Task: estimate the r2SCAN meta-GGA result for the (20-21) surface of Co3Ni (P63/mmc).
Answer: work function 4.77 eV

Q: What does HSE06 hybrid DFT give for Mg2TeSe (#122)?
A: The calculated smallest direct band-gap energy Eg,dir is 3.27 eV.

Task: estimate the r2SCAN+rVV10 result for Ag2ScCl7 (#2).
Answer: formation energy per atom -1.34 eV/atom

Task: estimate the r2SCAN meta-GGA result for YMo3O6 (#12).
Answer: D_calc 6.58 g/cc, energy above the lowest-energy combination of other phases 175 meV/atom, cohesive energy 6.06 eV/atom and N(EF) 0.38 per eV per atom

Task: estimate the r2SCAN+rVV10 result for Tl2Hg3Cd5Te9 (#8).
Answer: total magnetic moment per atom 0.00 μB/atom

Task: estimate the r2SCAN meta-GGA result for Mn3Co4Ga (#139).
Answer: bulk modulus K 198 GPa

Task: estimate the GGA-PBEsol result for Zr2FeN (P63/mmc).
Answer: bulk modulus K 172 GPa

Q: What does r2SCAN meta-GGA give for CuF2 (#61)?
A: The formation energy per atom is -1.82 eV/atom.
In the lab, CuF2 (P21/c) shows a formation enthalpy of -539 kJ/mol (298 K).

Q: What does r2SCAN meta-GGA give for FeIr (#123) (nonmagnetic calculation)?
A: The D_calc is 16.89 g/cc, the cohesive energy is 5.59 eV/atom and the N(EF) is 1.198 per eV per atom.

Q: What does r2SCAN+U give for MnFeO3 (#12)?
A: The calculated smallest direct band-gap energy Eg,dir is 1.29 eV.

Task: estimate the r2SCAN+U result for NiSeO3 (#62).
Answer: bulk modulus K 115 GPa

Task: estimate the r2SCAN meta-GGA result for InNbO3 (#2) (remark: the magnetic order is undecided).
Answer: total magnetic moment per atom 0.05 μB/atom

Q: What does PET-MAD, harmonic, on a structure that the potential relaxed and DFT didn't give for Zr3TiN5 (#63)?
A: The lowest zone-center optical phonon frequency (MLIP, imaginary shown as negative) is 69 cm⁻¹, the highest Γ-point phonon frequency without LO-TO splitting (machine-learning potential) is 658 cm⁻¹, the phonon ω_min over cell-doubling q (ML potential, < 0 if imaginary) is 44 cm⁻¹, the frequency of the most unstable phonon mode with a machine-learned interatomic potential (negative, or 0 if all modes are stable) is 0 cm⁻¹, the MLIP maximum phonon frequency is 668 cm⁻¹ and the mean phonon frequency ⟨ω⟩ (MLIP) is 365 cm⁻¹.

Q: What does r2SCAN meta-GGA give for HgMnS2 (#160)?
A: The D_calc is 5.61 g/cc and the cohesive energy is 3.04 eV/atom.

Q: What does r2SCAN meta-GGA give for Ti4Cr2C5As (P63/mmc)?
A: The formation energy per atom is -0.71 eV/atom.

Q: What does r2SCAN meta-GGA give for BaSrCrRuO6 (#186)?
A: The bulk modulus K is 115 GPa.

Task: estimate the r2SCAN meta-GGA result for LiY (Cmcm).
Answer: volume per atom 27.3 Å³/atom

Q: What does diffusion Monte Carlo on cohesion (with LDA's fixed nodes) give for Cs6BaCl8 (#225)?
A: The cohesive energy E_coh from diffusion quantum Monte Carlo is 3.51 eV/atom.

Task: estimate the r2SCAN meta-GGA result for Fe6CN3 (P1).
Answer: formation energy per atom 0.14 eV/atom

Task: estimate the PBEsol+DMFT at 600 K with a fixed double counting, paramagnetic result for Cr4Al (#166) (double counting: fixed, bands: pbesol, kelvin: 600).
Answer: gap in the paramagnetic DMFT spectral function 0.0 eV, DMFT mass renormalization 1.47, DMFT electronic specific heat coefficient per formula unit 15.3 mJ/(mol K²), largest long-time local moment (z component, paramagnetic DMFT) 0.46 μB and maximum DMFT instantaneous local moment √⟨m_z²⟩ 2.15 μB

Q: What does r2SCAN meta-GGA give for half-Heusler MnPtSn?
A: The formation energy per atom is -0.55 eV/atom.

Q: What does r2SCAN+rVV10 give for Rb3SmSb2 (#49) (remark: 4f moments left out)?
A: The total magnetic moment per atom is 0.00 μB/atom.

Task: estimate the r2SCAN meta-GGA result for RuO3 (#40).
Answer: highest magnetic moment on any atom 0.52 μB, net magnetization 0.00 T and lowest energy among non-FM spin configurations, referenced to FM -107.5 meV per magnetic atom

Task: estimate the r2SCAN meta-GGA result for Na2CdSiO4 (#121).
Answer: total magnetic moment per atom 0.00 μB/atom

Task: estimate the r2SCAN meta-GGA result for Ti4O5 (#87).
Answer: D_calc 5.00 g/cc, energy above the lowest-energy combination of other phases 56 meV/atom, cohesive energy 6.61 eV/atom and N(EF) 0.39 per eV per atom

Task: estimate the r2SCAN+U result for CuFeRh2O5 (#187).
Answer: volume per atom 11.3 Å³/atom

Q: What does r2SCAN meta-GGA give for MnCoB2 (Pmc21)?
A: The highest magnetic moment on any atom is 2.19 μB, the net magnetization is 0.84 T, the magnitude of the spin polarisation P at the Fermi energy is 49 % and the lowest energy among non-FM spin configurations, referenced to FM is 48 meV per magnetic atom.
When Co0.5Mn0.5B (alloy, Pnma) is measured, the saturation moment per atom is 0.4245 μB (VSM).

Task: estimate the r2SCAN meta-GGA result for Ta2WC3 (#164).
Answer: bulk modulus K 355 GPa

Task: estimate the GGA-PBEsol result for LiCa6Ni5N6 (P2/m).
Answer: highest magnetic moment on any atom 0.57 μB, net magnetization 0.00 T, magnitude of the spin polarisation P at the Fermi energy 0.00 % and lowest energy among non-FM spin configurations, referenced to FM -5 meV per magnetic atom

Q: What does r2SCAN meta-GGA give for SrCu3SbO5 (#2)?
A: The formation energy per atom is -1.42 eV/atom.

Task: estimate the vdW-DF3-opt2 result for Bi2PdB8N8 (R-3m).
Answer: formation energy per atom -1.11 eV/atom

Task: estimate the r2SCAN+rVV10 result for ScIn5S4 (#11).
Answer: total magnetic moment per atom 0.00 μB/atom